PbCu₂Te₂S (space group Imm2) by r2SCAN → energy of formation -0.20 eV/atom
MoB-type WB by r2SCAN → energy of formation -0.38 eV/atom; vs experimental value: formation enthalpy -17 kcal/mol (298 K)
Zr₂Sb₃ (space group R-3) by r2SCAN → energy of formation -0.48 eV/atom
RuB2 (space group P6/mmm) by r2SCAN → energy of formation 0.16 eV/atom
K₂SrAu₄ (space group R-3m) by r2SCAN+rVV10 → energy of formation -0.44 eV/atom
ErAgS2 (space group I41md) by HSE06+D3 → energy of formation -1.55 eV/atom
PbTiS₂ (space group R-3m) by r2SCAN → energy of formation -1.19 eV/atom
Ca₂Au₇Al₃ (space group P-6m2) by r2SCAN → energy of formation -0.52 eV/atom
SrCl4 (space group P-1) by r2SCAN → energy of formation -1.70 eV/atom
marcasite-type NiSb₂ by r2SCAN → energy of formation -0.19 eV/atom; vs experimental value: formation enthalpy -74.1 kJ/mol (ε)
AgIn₂SbTe₂ (space group I-4m2) by r2SCAN → energy of formation -0.33 eV/atom
Ca₂AlCrO₅ (space group Ima2) by r2SCAN → energy of formation -3.07 eV/atom
Er4O4S3 (space group Amm2) by r2SCAN → energy of formation -3.23 eV/atom
Ir₂Ge₃ (space group R-3c) by r2SCAN → energy of formation -0.24 eV/atom
Mg₂ZnAs₂ (space group P3m1) by HSE06 → energy of formation -0.58 eV/atom
Pb₅TeO₈ (space group P2₁/c) by HSE06 → energy of formation -1.08 eV/atom
Y3Pd2Au3 (space group P-62m) by r2SCAN+rVV10 → energy of formation -0.90 eV/atom
HfZr₂C₂ (space group C2/c) by r2SCAN → energy of formation -0.85 eV/atom
Tm₄PdTl (space group F-43m) by r2SCAN → energy of formation -0.55 eV/atom
SiS₂ (space group P2₁/c) by HSE06+D3 → energy of formation -0.74 eV/atom; vs experimental value: SiS2 (Ibam): formation enthalpy -250 kJ/mol (298 K, thermochemical tables)
Ho3CuGeS7 (space group P63) by r2SCAN → energy of formation -1.67 eV/atom
Hg₄SeS₃ (space group P-43m) by r2SCAN+rVV10 → energy of formation -0.20 eV/atom
Ba₄O₃ (space group R-3m) by r2SCAN → energy of formation -2.32 eV/atom
Cu2MgSiSe2S2 (space group Pmn21) by r2SCAN+rVV10 → energy of formation -0.73 eV/atom